Computed values

formula & space group & case & method & remark & result & observed \\
\hline
Cs$_{2}$SiF$_{6}$ & No. 225 & - & PET-MAD-S 1.6+D3(BJ) (machine-learned potential) & - & lowest optical phonon frequency at Γ (imaginary shown as negative) 77.44 1/cm & - \\
SiGe & No. 186 & initially P63mc & PET-MAD-S 1.6 (machine-learned potential) & - & incompressibility 78 GPa & - \\
HfZrGeO$_{6}$ & No. 156 & - & DFT-PBEsol & - & formation energy -2.73 eV atom⁻¹ & - \\
ZrTe$_{2}$O$_{8}$ & No. 164 & - & PBE+D3(BJ) & - & ρ 4.156 g/cc; avg. NN distance r$_{NN}$ 1.846 angstrom; a-axis lattice constant 5.805 angstrom; cell parameter along the c axis 6.496 angstrom; mean Te-site bond distance (CN = 4) 1.829 angstrom & - \\
Co$_{2}$NiSn$_{2}$S$_{2}$ & No. 12 & +2% [001] uniaxial strain, lateral dimensions fixed & DFT-PBEsol & - & avg. NN distance r$_{NN}$ 2.298 angstrom; shortest center-to-vertex distance in the S coordination polyhedron 2.152 angstrom; maximum distance from S to its first-shell neighbors 2.154 angstrom & - \\
HfSn2S5Se & - & sheet & DFT-PBEsol & - & EA 5.57 eV & - \\
GaAl2As3 & I-4m2 & - & PBEsol+D3(BJ) & - & cell volume per atom 22.4 Å3/atom & - \\
Ga$_{2}$AlAs$_{2}$Sb & No. 156 & - & DFT-PBE & - & lowest optical phonon frequency at Γ (imaginary shown as negative) 45.42 1/cm & - \\
PbSn$_{4}$Te$_{5}$ & No. 139 & uniaxial strain ∥ [100]: +3% & DFT-PBEsol & - & strain energy per atom 4.608 meV per atom; tension-positive uniaxial stress 1.573 GPa & - \\
SnMoO$_{5}$ & No. 6 & - & DFT-PBE & - & formation energy -1.50 eV atom⁻¹ & - \\
InTe & No. 12 & - & PBE0@PBE & doubtful: the step to a band edge, which was taken from another method's bands, may not hold here & theoretical band gap E$_{g}$ 0.99 eV & InTe (I4/mcm): band gap 0.22 eV (polycrystal, optical absorption) \\
WMoGeSi$_{3}$ & No. 38 & -2.25% [010] uniaxial strain, lateral dimensions fixed & optB88-vdW & doubtful & DOS near E$_{F}$ (about ±0.2 eV) 0.120 states/eV per atom & - \\
TaP & No. 187 & - & BLYP & - & cell volume per atom 16.7 Å3/atom & - \\
Ti2VMoN2 & Imm2 & +2% uniaxial strain along [010] & DFT-r2SCAN & - & DOS near E$_{F}$ (about ±0.2 eV) 0.636 states/eV per atom; strain energy per atom 4.941 meV per atom; tension-positive uniaxial stress 6.704 GPa & - \\
InGaS2 & P-3m1 & - & PET-OMAD-S+D3(BJ) (machine-learned potential) & - & formation energy -0.63 eV atom⁻¹ & - \\
westerveldite (FeAs) & - & (010)-plane biaxial strain: +2.4% & WC & doubtful & DOS near E$_{F}$ (about ±0.2 eV) 0.269 states/eV per atom & - \\